Simulation summary

Task: estimate the r²SCAN+rVV10 result for BaLaO [P4/nmm] (remark: the magnetic order is undecided).
Answer: maximum local magnetic moment 0.14 Bohr magnetons, magnetisation μ$_{0M}$ 0.07 T and abs((N_↑ − N_↓)/(N_↑ + N_↓)) at E$_{F}$ 16 %

Task: estimate the r²SCAN+rVV10 result for CuIn24As7Se48 [P1].
Answer: maximum local magnetic moment 0.45 Bohr magnetons, magnetisation μ$_{0M}$ 0.00 T and E(lowest non-FM order) − E(FM) -6 meV per magnetic atom

Task: estimate the r²SCAN+rVV10 result for MoSb$_{3}$C$_{8}$N$_{8}$H$_{20}$F$_{24}$ [P1, #1] (remark: the magnetic order is undecided).
Answer: maximum local magnetic moment 0.51 Bohr magnetons, magnetisation μ$_{0M}$ 0.02 T and E(lowest non-FM order) − E(FM) 0.0 meV per magnetic atom

Q: What does r²SCAN give for CuMnTiS$_{4}$ [Imma, #74]?
A: The maximum local magnetic moment is 3.71 Bohr magnetons, the magnetisation μ$_{0M}$ is 0.37 T, the abs((N_↑ − N_↓)/(N_↑ + N_↓)) at E$_{F}$ is 94 % and the E(lowest non-FM order) − E(FM) is 22 meV per magnetic atom.

Task: estimate the HSE06 result for Al15RuW8O48 [P312] (remark: the magnetic order is undecided).
Answer: maximum local magnetic moment 0.62 Bohr magnetons and magnetisation μ$_{0M}$ 0.02 T

Q: What does r²SCAN+rVV10 give for Hg7Cd16IrSe16S8 [P1]?
A: The maximum local magnetic moment is 1.36 Bohr magnetons, the magnetisation μ$_{0M}$ is 0.00 T and the E(lowest non-FM order) − E(FM) is -11 meV per magnetic atom.

Task: estimate the r²SCAN result for Cd$_{15}$MnSi$_{16}$N$_{32}$ [P1, #1] (remark: the magnetic order is undecided).
Answer: maximum local magnetic moment 4.06 Bohr magnetons, magnetisation μ$_{0M}$ 0.08 T and E(lowest non-FM order) − E(FM) 0.0 meV per magnetic atom

Q: What does r²SCAN give for Co$_{2}$BeSi [P4/mmm, #123]?
A: The maximum local magnetic moment is 0.43 Bohr magnetons, the magnetisation μ$_{0M}$ is 0.00 T, the abs((N_↑ − N_↓)/(N_↑ + N_↓)) at E$_{F}$ is 0.00 % and the E(lowest non-FM order) − E(FM) is -9 meV per magnetic atom.

Task: estimate the r²SCAN result for Ti$_{3}$SiN [P4/mmm, #123].
Answer: maximum local magnetic moment 0.20 Bohr magnetons, magnetisation μ$_{0M}$ 0.04 T and abs((N_↑ − N_↓)/(N_↑ + N_↓)) at E$_{F}$ 10 %

Q: What does r²SCAN give for Fe$_{4}$Al$_{2}$C [I4$_{1}$/amd, #141] (remark: the magnetic order is undecided)?
A: The maximum local magnetic moment is 2.23 Bohr magnetons, the magnetisation μ$_{0M}$ is 0.29 T, the abs((N_↑ − N_↓)/(N_↑ + N_↓)) at E$_{F}$ is 22 % and the E(lowest non-FM order) − E(FM) is -44 meV per magnetic atom.

Q: What does r²SCAN give for Bi$_{12}$NiTa$_{3}$O$_{28}$ [P1, #1] (remark: the magnetic order is undecided)?
A: The maximum local magnetic moment is 0.25 Bohr magnetons, the magnetisation μ$_{0M}$ is 0.02 T and the E(lowest non-FM order) − E(FM) is 0.0 meV per magnetic atom.

Task: estimate the r²SCAN result for NaCu6O8 [Fm-3m].
Answer: maximum local magnetic moment 0.32 Bohr magnetons, magnetisation μ$_{0M}$ 0.19 T, abs((N_↑ − N_↓)/(N_↑ + N_↓)) at E$_{F}$ 68 % and E(lowest non-FM order) − E(FM) 5 meV per magnetic atom

Q: What does r²SCAN0 give for Sr$_{24}$CrHf$_{5}$O$_{36}$ [P$\bar{3}$, #147] (remark: the magnetic order is undecided)?
A: The maximum local magnetic moment is 1.73 Bohr magnetons and the magnetisation μ$_{0M}$ is 0.02 T.

When BiFeO3 (R3c) is measured, the ordered moment is 4.11 μB (rhombohedrally distorted perovskite, single crystal, for Fe). When BiFeO3 (rhombohedral, R3c) is measured, the saturation magnetisation is 0.00616 T (film, weak ferromagnetism, from M-H loop).
Task: estimate the r²SCAN result for R-phase BiFeO$_{3}$.
Answer: maximum local magnetic moment 3.75 Bohr magnetons, magnetisation μ$_{0M}$ 0.00 T and E(lowest non-FM order) − E(FM) -280 meV per magnetic atom

Q: What does r²SCAN give for La5CuPb3 [P63/mcm]?
A: The maximum local magnetic moment is 0.31 Bohr magnetons, the magnetisation μ$_{0M}$ is 0.08 T, the abs((N_↑ − N_↓)/(N_↑ + N_↓)) at E$_{F}$ is 64 % and the E(lowest non-FM order) − E(FM) is 11 meV per magnetic atom.

Task: estimate the HSE06 result for LiNb2O5 [Cmmm].
Answer: maximum local magnetic moment 0.26 Bohr magnetons and magnetisation μ$_{0M}$ 0.11 T

Q: What does r²SCAN+rVV10 give for Hg$_{8}$Zn$_{3}$MnTe$_{12}$ [P1, #1]?
A: The maximum local magnetic moment is 4.32 Bohr magnetons, the magnetisation μ$_{0M}$ is 0.00 T and the E(lowest non-FM order) − E(FM) is -5 meV per magnetic atom.

Task: estimate the r²SCAN result for Fe$_{4}$Ga [I4/m, #87].
Answer: maximum local magnetic moment 2.74 Bohr magnetons, magnetisation μ$_{0M}$ 1.99 T, abs((N_↑ − N_↓)/(N_↑ + N_↓)) at E$_{F}$ 48 % and E(lowest non-FM order) − E(FM) 176 meV per magnetic atom

Q: What does r²SCAN+U give for Mg$_{2}$CoV$_{2}$O$_{8}$ [Cmce, #64] (remark: the magnetic order is undecided)?
A: The maximum local magnetic moment is 2.59 Bohr magnetons, the magnetisation μ$_{0M}$ is 0.24 T and the E(lowest non-FM order) − E(FM) is 0.0 meV per magnetic atom.

Task: estimate the r²SCAN result for UMoC$_{2}$ [Pnma, #62].
Answer: maximum local magnetic moment 0.95 Bohr magnetons, magnetisation μ$_{0M}$ 0.00 T, abs((N_↑ − N_↓)/(N_↑ + N_↓)) at E$_{F}$ 0.00 % and E(lowest non-FM order) − E(FM) -5 meV per magnetic atom

Task: estimate the r²SCAN+rVV10 result for InRuO$_{4}$ [P2$_{1}$/c, #14].
Answer: maximum local magnetic moment 1.42 Bohr magnetons, magnetisation μ$_{0M}$ 0.00 T and E(lowest non-FM order) − E(FM) -133 meV per magnetic atom

Q: What does r²SCAN give for CuNb4Te2Se6 [C2/m]?
A: The maximum local magnetic moment is 0.25 Bohr magnetons, the magnetisation μ$_{0M}$ is 0.00 T, the abs((N_↑ − N_↓)/(N_↑ + N_↓)) at E$_{F}$ is 0.00 % and the E(lowest non-FM order) − E(FM) is -7 meV per magnetic atom.

Q: What does r²SCAN give for Zr$_{5}$C$_{4}$ [R$\bar{3}$m, #166] (remark: the magnetic order is undecided)?
A: The maximum local magnetic moment is 0.06 Bohr magnetons, the magnetisation μ$_{0M}$ is 0.03 T and the abs((N_↑ − N_↓)/(N_↑ + N_↓)) at E$_{F}$ is 29 %.

Task: estimate the r²SCANh result for NiVO$_{4}$ [C2/m, #12] (remark: the magnetic order is undecided).
Answer: maximum local magnetic moment 0.92 Bohr magnetons, magnetisation μ$_{0M}$ 0.18 T and E(lowest non-FM order) − E(FM) -1 meV per magnetic atom